## Ga3AlN3Sb (Pmm2)
rSCAN results
remark: doubtful: it includes the strain energy of another functional's geometry
formation energy per atom: -0.5 eV/atom

## GaP (R-3m), +2.4% biaxial strain in the (0001) plane
MACE-MPA-0 (machine-learned potential) results
atomic volume: 21 A^3/atom
experimental value: unstrained GaP (F-43m): volume = 20.24 Å³/atom (diffraction)

## AlGaIn₂As₄ (R3m, #160), -1.5% axial strain in the [0001] direction
DFT-LDA results
unit-cell parameter a: 4.141 angstrom
lattice constant c: 39.86 angstrom
crystal density: 5.269 g/cm^3
mean nearest-neighbour (NN) spacing: 2.483 angstrom
shortest Al–neighbor distance in the first coordination shell: 2.431 angstrom
longest center-to-vertex distance in the Al coordination polyhedron: 2.491 angstrom

## MoSeTe, sheet, +0.75% uniaxial strain in its plane, at right angles to a shortest lattice vector
PET-OMat-S (machine-learned potential) results
E_strain: 0.525 meV/atom
uniaxial stress as force per unit width (positive for tension): 0.628 N/m

## MoSnS₄ (P-6m2, #187), (0001) in-plane biaxial strain of +2%
PBE+D3(BJ) results
remark: without LO-TO splitting
highest Γ-point phonon frequency: 411 cm-1

## AlNdGe (I4₁md, #109), (001) in-plane biaxial strain of +2.4%
WC results
near-Fermi-level density of states (DOS, window half-width ≈ 0.2 eV): 5.173 states/eV per atom
spin polarization near the Fermi level: 94.12 %
max. atomic spin moment ms: 3.279 Bohr magnetons
experimental value: unstrained AlNdGe (tetragonal LaPtSi type, I41md): ordered moment = 3.03 μB (for Nd, 1.5 K, single crystal neutron diffraction)

## Cd₄SSe₂Te (P3m1, #156), (0001) in-plane biaxial strain of -0.75%
r²SCAN results
(0001) out-of-plane strain: 0.664 %

## cubic K2SiF6 (Fm-3m)
PBE+D3 results
conduction-band effective mass: 0.57 mₑ

## Ni₃Ru₂Ta₂Si₈ (R3m, #160), (0001) in-plane biaxial strain of +0.5%
DFT-LDA results
near-Fermi-level density of states (DOS, window half-width ≈ 0.4 eV): 0.473 states/eV per atom

## rutile GeO2 (P42/mnm)
r2SCAN+D3(BJ)-ATM results
static dielectric constant: 13
experimental value: static permittivity = 14.5 (single crystal, in the basal plane, infrared reflectance)

## Mo₃SnTe₈ (Pmm2, #25)
rVV10 results
calculated energy gap: 0.0 eV

## FeRuS₄ (P2/m, #10)
DFT-LDA results
remark: doubtful
conduction-band effective mass: 0.60 mₑ

## Co₂CaO₄ (Cmcm, #63), (001) in-plane biaxial strain of -0.75%
MACE-MPA-0 (machine-learned potential) results
atomic volume: 10 A^3/atom

## wurtzite-derived ZnSiN₂, +1.5% axial strain in the [100] direction
mBJ results
conduction-band effective mass: 0.35 mₑ

## ScBN₂ (P3m1, #156)
PET-MAD-S 1.6 (machine-learned potential) results
atomic volume: 10 A^3/atom

## AlInN₂ (I-42d, #122), (001) in-plane biaxial strain of +1.2%
GGA-PBEsol results
unit-cell parameter a: 4.756 angstrom
lattice constant c: 9.066 angstrom
crystal density: 5.500 g/cm^3
mean nearest-neighbour (NN) spacing: 1.970 angstrom
shortest Al–neighbor distance in the first coordination shell: 1.905 angstrom
longest center-to-vertex distance in the Al coordination polyhedron: 1.905 angstrom